Calculated properties

r2SCAN+rVV10 predicts that KNiBr3 [P63/mmc] has a density of 4.10 g/cm³, an energy above competing phases of 20 meV/atom and a cohesive energy of 3.24 eV/atom. r2SCAN gives Ca₃Mn₂N₂F₄ [#71] (transition: Néel) an energy of disordered spins above the order of 203 meV per spin, a share of their size that disordered spins keep of 102 % and a change of pressure as the spins disorder of 1.0 GPa. r2SCAN+rVV10 gives brucite Mg(OH)₂ [#164] a bulk modulus of 61 GPa. Measurements on it find a bulk modulus of 39.6 GPa (brucite (CdI2-type, trigonal), 300 K, synchrotron powder X-ray diffraction under pressure). r2SCAN predicts that Ag6CdO8 [Fm-3m] has a volume of 16.1 Å³/atom. r2SCAN+U+rVV10 predicts that CsMnBrCl₃ [#146] has a bulk modulus of 15 GPa. r2SCAN gives FeBe4Al [F-43m] a largest atomic moment of 1.81 μB, a magnetisation of 0.00 T, a size of the spin polarisation at Fermi level of 0.0 % and a lead of parallel spins over the best other order of -121 meV per magnetic atom. r2SCAN+rVV10 gives SrSeO3 [P21/m] a formation energy of -2.11 eV/atom. When SrSeO3 (phase not stated) is measured, the formation enthalpy is -250.4 kcal/mol (298 K). HSE06 gives CaFeO(AsO₄) [#15] a largest atomic moment of 3.88 μB, a magnetisation of 0.00 T and a lead of parallel spins over the best other order of -136 meV per magnetic atom. r2SCAN+rVV10 predicts that Cs3Nb4Se12 [Cm] has a density of 4.83 g/cm³, an energy above competing phases of 81 meV/atom, a cohesive energy of 4.27 eV/atom and a states at Fermi level of 0.36 per eV per atom. HSE06 gives LiInSe₂ (lithium indium selenide) [#72] a computed least direct gap of 2.50 eV. Measurements on LiInSe2 (Pna21) find a band gap of 2.83 eV (300 K, UV-vis-NIR transmission). PBE predicts that Ag₃Zr₂F₁₄ (silver zirconium fluoride) [#12] has a density of 4.23 g/cm³, an energy above competing phases of 4 meV/atom and a cohesive energy of 4.39 eV/atom. r2SCAN gives Ag₃F₈ (silver fluoride) [#2] a largest atomic moment of 0.52 μB, a magnetisation of 0.00 T and a lead of parallel spins over the best other order of -3 meV per magnetic atom. r2SCAN gives Na₃La₃SnGe₂ (sodium lanthanum tin germanide) [#26] a bulk modulus of 45 GPa. r2SCAN predicts that AcRhO₃ (actinium rhodium oxide) [#62] has a magnetic moment of 0.00 μB/atom. HSE06 gives InSe (indium selenide) [#12] a computed least direct gap of 1.63 eV. Measurements on InSe (hexagonal layered) find a smallest direct gap of 1.4 eV. r2SCAN+rVV10 predicts that Th₂TeI₂ [#166] has a formation energy of -1.20 eV/atom. r2SCAN predicts that RbScSiO₄ [#159] has a formation energy of -3.10 eV/atom. PBE predicts that HfNbSnB [P-3m1] has a density of 9.43 g/cm³, an energy above competing phases of 70 meV/atom, a cohesive energy of 6.21 eV/atom and a states at Fermi level of 0.45 per eV per atom. r2SCAN+U predicts that Mn₂V₂O₉ (manganese vanadium oxide) [#71] (remark: the magnetic order is undecided) has a largest atomic moment of 2.49 μB, a magnetisation of 0.46 T and a lead of parallel spins over the best other order of 0.0 meV per magnetic atom. r2SCAN+U predicts that Ba₂CoSbO₆ [#15] has a magnetic moment of 0.00 μB/atom. PBE predicts that intermetallic YRhIn₅ [#123] has a volume of 23.4 Å³/atom. PBE predicts that LaMnGe (lanthanum manganese germanide) [#129] has a volume of 22.2 Å³/atom. HSE06 predicts that Cs₃AuC₄ (cesium gold carbide) [#166] has a volume of 31.8 Å³/atom. r2SCAN predicts that Li₂BeF₄ (lithium beryllium fluoride) [#122] has a formation energy of -3.32 eV/atom. As measured, Li2BeF4 (R-3) has a formation enthalpy of -544.18 kcal/mol (298 K). r2SCAN gives Mn₃Co₇Ni₂Ge₄ (manganese cobalt nickel germanide) [#166] a largest atomic moment of 3.40 μB, a magnetisation of 1.27 T, a size of the spin polarisation at Fermi level of 21 % and a lead of parallel spins over the best other order of 70.8 meV per magnetic atom. r2SCAN predicts that Pb2MoO5 [C2/m] has a density of 7.01 g/cm³, an energy above competing phases of -4 meV/atom and a cohesive energy of 4.98 eV/atom. Measurements on Pb2MoO5 (C2/m) find a density of 7.1 g/cm³ (single crystal). r2SCAN+rVV10 predicts that Tl2CaGeTe4 [I-42m] has a density of 6.57 g/cm³, an energy above competing phases of 50 meV/atom and a cohesive energy of 3.24 eV/atom. r2SCAN predicts that Zr2AlB3 [P-3m1] has a magnetic moment of 0.00 μB/atom. r2SCAN gives KCuHfS₃ (potassium copper hafnium sulfide) [#63] a formation energy of -1.49 eV/atom. PBE gives ScHfCu [I4mm] a formation energy of -0.11 eV/atom. r2SCAN gives intermetallic NiGa [#198] a volume of 12.2 Å³/atom. In experiments on NiGa (Pm-3m), the volume is 12.02 Å³/atom (diffraction). r2SCAN+rVV10 gives CsInGe₂Te₆ [#1] a formation energy of -0.41 eV/atom.